Computed values

Crystal & Symmetry & Case & Method & Average volume per atom [Å3/atom] & experiment \\
\hline
ordered AlP$_{0.25}$As$_{0.5}$Sb$_{0.25}$ & #160 & +3% uniaxial strain along [0001] & SCAN & 24.1 & - \\
magnesium yttrium silicide Mg$_{2}$YSi$_{2}$ & #123 & -0.8% biaxial strain in the (001) plane & DFT (r2SCAN) & 19.9 & - \\
vacancy-ordered double perovskite cesium hexachlorotellurate(IV) & #225 & - & DFT-LDA & 28.2 & volume = 31.69 Å³/atom (diffraction) \\
D019 Mg$_{3}$Y & #194 & - & vdW-DF-cx & 24.7 & - \\
RbIO3 & R3m & - & vdW-DF3-opt2 & 18.1 & RbIO3 (Pm-3m): volume = 18.47 Å³/atom (diffraction) \\
ZrNH & #216 & - & rev-vdW-DF2 & 10.4 & - \\
wurtzite indium monophosphide & - & - & DFT (PBEsol) & 25.3 & InP (F-43m): volume = 25.27 Å³/atom (diffraction) \\
sodium lithium strontium selenide NaLiSrSe$_{2}$ & #156 & - & r2SCAN+rVV10 & 25.4 & - \\
Sb3AlN3As & Pm & - & hybrid DFT (HSE06) & 19.0 & - \\
zirconium ruthenium phosphide ZrRu$_{6}$P$_{4}$ & #187 & - & PET-OMAD-S (machine-learned potential) & 13.4 & - \\
zirconium tantalum silicide Zr$_{2}$TaSi$_{2}$ & #127 & - & DFT (r2SCAN) & 17.6 & - \\
RhPt2Sn2 & P-3m1 & - & DFT-LDA & 18.6 & - \\
cubic barium difluoride & - & -1.6% biaxial strain in the (110) plane & DFT (PBEsol) & 19.2 & unstrained BaF2 (Fm-3m): volume = 19.86 Å³/atom (diffraction) \\
ordered In$_{0.5}$Al$_{0.5}$P$_{0.75}$As$_{0.25}$ & #160 & +3% biaxial strain in the (0001) plane & optB86b-vdW & 24.9 & - \\
VGeP & #107 & - & DFT (r2SCAN) & 13.4 & - \\
GaAl3P3Sb & Cm & - & DFT (PBEsol) & 22.3 & - \\
Zr$_{4}$CN$_{3}$ & #6 & - & MACE-MPA-0 (machine-learned potential) & 14.0 & - \\
copper silver bromide CuAg$_{3}$Br$_{4}$ & #215 & - & DFT (r2SCAN) & 28.2 & - \\
B2 PdCu & - & - & OFR2 & 13.0 & volume = 13.34 Å³/atom (diffraction) \\
scandium aluminum nitride ScAl$_{2}$N$_{3}$ & #71 & - & LAK & 9.5 & - \\
calcium nickel oxide CaNi$_{4}$O$_{8}$ & #166 & +1.5% biaxial strain in the (0001) plane & DFT (PBEsol) & 11.9 & - \\
Hg2SeS & Cmmm & - & PET-OMat-S (machine-learned potential) & 30.4 & - \\
Hg$_{4}$Mg$_{2}$SeTe$_{5}$ & #8 & - & HISS & 33.1 & - \\
In3SbTe2 & Immm & - & HISS+SOC & 28.8 & - \\